At the HSE06 hybrid DFT level, Ru15SSi16 (R3) shows a calculated maximum gap around the Fermi energy of 0.555 eV and a calculated gap between the highest occupied and lowest unoccupied levels of 0.000 eV.
According to DFT (PBEsol), a neutral In-on-Ir antisite defect in IrInO4 (P21/c) (24-atom cell, from the pure elements) has an E_form of -0.17 eV.
At the r2SCAN meta-GGA level, K2BiSbS2Se2 (Cm) shows a CBM effective mass of 0.24 m₀.
According to HSE06 hybrid DFT, H at the O position (2-fold site) in Rb3NaW2O8 (P-3m1) (1 in 16) has a calculated maximum gap around the Fermi energy of 3.486 eV, a calculated gap between the highest occupied and lowest unoccupied levels of 2.135 eV, a total magnetization of the cell of 1 μ_B and a largest atomic spin magnetic moment of 0.277 μ_B.
At the r2SCAN meta-GGA level, a neutral Ge vacancy (12-fold site) in Sc10Ge4N3 (I4/mmm) (34-atom cell) shows an average outward relaxation of the first-neighbor shell around the defect of 0.032 Å and a maximum displacement of a host atom from its unrelaxed position of 0.052 Å.
At the HISS level, Mn at the Ga position in InGaZnO4 (R3m) (1 in 4) shows a calculated maximum gap around the Fermi energy of 4.151 eV, a calculated gap between the highest occupied and lowest unoccupied levels of 4.151 eV, a total magnetization of the cell of 4 μ_B and a largest atomic spin magnetic moment of 3.469 μ_B. When undoped InGaZnO4 (R-3m) is measured, the band gap is 3.5 eV (single crystal).
According to HSE06 hybrid DFT, La6Pd12PtZn4 (Amm2) (middle pair) (remark: doubtful: it includes the strain energy of another functional's geometry) has a pair binding energy (negative = bound) of 0.541 eV.
According to N12, the (11-20) surface of CoNiCu2 (P3m1) (7.4 Å film) (remark: doubtful: it includes the strain energy of another functional's geometry) has a surface formation energy of 2.13 J m⁻².
At the HISS level, the SrTiF6 (11-20) surface (R-3m) (7.2 Å film) (remark: doubtful: it includes the strain energy of another functional's geometry) shows a surface formation energy of 0.08 J m⁻².
According to r2SCAN meta-GGA, a neutral Ir vacancy (site 3 of 4) in Nb2CrIr9 (P4/mmm) (48-atom cell) has an average outward relaxation of the first-neighbor shell around the defect of -0.030 Å and a maximum displacement of a host atom from its unrelaxed position of 0.077 Å.
At the HSE06 hybrid DFT level, Sn2Si4C5Ge (P2) shows a calculated maximum gap around the Fermi energy of 0.942 eV and a calculated gap between the highest occupied and lowest unoccupied levels of 0.942 eV.
According to DFT (PBEsol), beta-Li3TaO4 (C2/c) has a lattice parameter a of 8.468 Å, a cell length b of 8.480 Å, a lattice constant c of 9.278 Å and an angle between the a and c axes of the conventional cell of 117.0 deg. Experimentally, it has a = 8.508, b = 8.516, c = 9.338 Å (diffraction, on the paper's own axes).
At the DFT (PBEsol) level, the Y2Pt6Si (0001) surface (R-3m) (11.5 Å film) shows a surface formation energy of 1.13 J m⁻².
At the r2SCAN meta-GGA level, a neutral Ga vacancy in Sc3GaO (P63/mmc) (30-atom cell, from the pure elements) shows an E_form of 4.28 eV.
According to r2SCAN meta-GGA, Cd at the In position in AgInTe2 (Pna21) (1 in 8) has a lattice parameter a of 7.861 Å, a cell length b of 9.155 Å, a lattice constant c of 7.550 Å, an average distance from the dopant site to its 4 nearest neighbors of 2.826 Å and a change in average atomic volume of -0.476 %.
At the DFT (PBEsol) level, the Co2AgAl3 (110) surface (P4/mmm) (6.0 Å film) shows a surface formation energy of 1.94 J m⁻².